## In2Al2PBi3 (space group Pmm2, orthorhombic), (010) in-plane biaxial strain of +1.2%
MACE-MPA-0 (machine-learned potential) results
cell volume per atom: 32.7 Å³ per atom

## Mn6AgZnN2 (space group P4/mmm, tetragonal), +1% axial strain in the [110] direction
DFT (LDA) results
lattice parameter a: 3.733 Å
unit-cell edge length c: 7.538 Å
ρ_calc: 8.393 g/cc
average distance from each atom to its closest neighbor: 2.017 Å
minimum first-shell distance around Mn: 1.868 Å
maximum first-shell bond length around manganese: 1.901 Å

## InI (space group Cmcm, orthorhombic), -1.6% axial strain in the [010] direction
rev-vdW-DF2 results
calculated direct band gap: 1.295 eV

## AlWCo6 (space group P4/mmm, tetragonal)
DFT (r2SCAN) results
calculated electronic band gap: 0.00 eV

## Ga3AlN4 (space group P-43m, cubic)
PBE0@PBE results
calculated electronic band gap: 4.31 eV
expt.: Al0.25Ga0.75N (alloy, amorphous): optical gap = 4.1 eV (film, from transmission cutoff near 300 nm, UV-visible transmission)

## Ru2RhNi (space group P3m1, trigonal)
PET-OMat-S (machine-learned potential) results
E_f: 0.05 eV per atom

## GaAlAsSb (space group R3m, rhombohedral), (0001) in-plane biaxial strain of -3%
DFT (PBEsol) results
ΔE vs. the undeformed cell: 21.27 meV atom⁻¹
mean in-plane stress σ∥ (positive = tensile): -4.544 GPa

## Ta2AuCu (space group Pmmm)
MACE-MPA-0 (machine-learned potential) results
remark: without LO-TO splitting
highest optical phonon frequency at Γ: 178 cm-1

## Hf3S4Se2, sheet, -0.75% biaxial strain in its plane
DFT (r2SCAN) results
harmonic average of the effective mass of holes over crystal directions: 0.234 m0
ΔE vs. the undeformed cell: 1.580 meV atom⁻¹
average in-plane stress (tensile positive): -0.790 N/m

## PbBrI (space group P3m1, trigonal), (0001) in-plane biaxial strain of +1.6%
DFT (LDA) results
calculated direct band gap: 2.045 eV

## InGaPBi (space group P3m1, trigonal)
MACE-MPA-0 (machine-learned potential) results
remark: without LO-TO splitting
highest optical phonon frequency at Γ: 283 cm-1

## SnHfO4 (space group Cmmm, orthorhombic)
MACE-MPA-0 (machine-learned potential) results
E_f: -2.75 eV per atom

## Cu2ZnPbS4 (space group I-4, tetragonal)
hybrid DFT (HSE06) results
calculated electronic band gap: 0.00 eV

## BaPbTiSnO6 (space group P42/mmc, tetragonal)
TPSS results
conduction-band effective mass: 0.86 m0

## Be2ZnCd3SSe5 (space group P3m1, trigonal)
DFT (PBE) results
calculated direct band gap: 0.701 eV

## HfZr3O8 (space group I-42m, tetragonal), pressurized to 3 GPa
HSE06@PBE results
calculated electronic band gap: 6.17 eV

## CoAl2 (space group I4/mmm, tetragonal)
DFT (LDA) results
cell volume per atom: 12.2 Å³ per atom

## PdNiGeSi (space group Pmc21, orthorhombic)
RPBE results
calculated electronic band gap: 0.00 eV

## fcc Co, antiferromagnetic order between adjacent (111) planes
DFT (LDA) results
average DOS within approximately ±0.4 eV of the Fermi level: 2.365 states/eV per atom
largest on-site spin moment: 1.062 μB
expt.: Co (cubic close-packed (fcc), nanocrystalline, Fm-3m): ordered moment = 1.8 μB (film, 21.6 nm, for Co, 300 K, SQUID magnetometry)

## Sn2SSe3 (space group P3m1, trigonal)
optB88-vdW results
average DOS within approximately ±0.2 eV of the Fermi level: 0.503 states/eV per atom

## FeAl (space group Pm-3m, cubic), (110) in-plane biaxial strain of -1%
DFT (PBEsol) results
ρ_calc: 6.059 g/cc
average distance from each atom to its closest neighbor: 2.439 Å
minimum first-shell distance around Al: 2.439 Å
maximum first-shell bond length around aluminum: 2.465 Å
expt.: unstrained FeAl (Pm-3m): density = 5.56 g/cm³

## BaSrHfTiO6 (space group Pmmm), -1.5% uniaxial strain along [001]
DFT (PBE) results
maximum first-shell bond length around titanium: 2.061 Å
average Poisson strain: 0.378 %

## HfTa2Mo2C5 (space group C2/m, monoclinic), under +1.5% shear between [100] and [010]
MACE-MPA-0 (machine-learned potential) results
ΔE vs. the undeformed cell: 1.841 meV atom⁻¹
stress in shear: 3.501 GPa

## BaSrZr2O6 (space group Imm2, orthorhombic)
rigid-ion Morse (force field) results
cell volume per atom: 14.5 Å³ per atom

## CrTe2, freestanding sheet, uniaxial Δa/a0 = +1.6%, with a the shortest lattice vector
DFT (PBEsol) results
average distance from each atom to its closest neighbor: 2.654 Å
out-of-plane distance between the outermost atoms: 3.279 Å
minimum first-shell distance around Te: 2.654 Å
maximum first-shell bond length around tellurium: 2.665 Å
lateral strain ε_lat (in-plane): -0.571 %

## SnHfSi2O8 (space group Cm, monoclinic)
DFT (r2SCAN) results
cell volume per atom: 10.1 Å³ per atom

## Na2HCl (space group R-3m, rhombohedral)
DFT (r2SCAN) results
conduction-band effective mass: 0.54 m0

## ScGe2SbSe5 (space group P3m1, trigonal)
DFT (LDA) results
calculated direct band gap: 0.629 eV

## SnGeO4 (space group Cmmm, orthorhombic), +1% axial strain in the [100] direction
DFT (PBE) results
maximum first-shell bond length around germanium: 1.958 Å
average Poisson strain: -0.157 %

## MoSeTe, freestanding sheet, biaxially strained in plane by +1.5%
AM05 results
remark: doubtful
electron affinity χ: 4.79 eV

## Pb2HfSnO6 (space group Pmm2, orthorhombic)
HSE06@PBE results
calculated electronic band gap: 3.53 eV

## NiCu (space group Pm-3m, cubic)
revPBE results
remark: doubtful: it includes the strain energy of another functional's geometry
E_f: 0.12 eV per atom